Simulation summary

crystal & space group & case & lab value & method & theoretical band gap E$_g$ [eV] \\
\hline
NiAs-type TiS & - & under uniaxial strain of +3% in the [11$\bar{2}$0] direction & - & PBEsol & 0.00 \\
Zr$_2$PbBaO$_6$ & #25 & under uniaxial strain of +3% in the [001] direction & - & PBE & 3.65 \\
In$_2$Ba & #129 & - & - & PBE+D3 & 0.00 \\
In$_3$Ru & #136 & under uniaxial strain of +3% in the [001] direction & - & PBEsol & 0.22 \\
Cd2AsBr & P3m1, No. 156 & on the lattice of Cd2AsI & - & B3LYP & 0.46 \\
BaSb$_2$Te$_4$ & - & isolated sheet & - & r2SCAN & 1.09 \\
HfSiC$_2$ & #156 & biaxially strained by -1.5% in the (0001) plane & - & WC & 0.68 \\
AlGa$_3$InAs$_5$ & #44 & - & - & HSEsol & 0.92 \\
cubic perovskite AlLaO$_3$ & - & biaxially strained by -1.5% in the (001) plane & unstrained AlLaO3 (rhombohedral perovskite, R-3c): band gap 5.5 eV (single crystal, 300 K, VUV optical absorption) & GW (G0W0 from PBE) & 4.52 \\
Ag2PdSn & Pm & - & - & LAK & 0.00 \\
AlScN$_2$ & #12 & biaxially strained by -1.6% in the (010) plane & - & r2SCAN & 1.10 \\
Ga$_3$In$_4$As$_7$ & #160 & - & - & PBEsol & 0.00 \\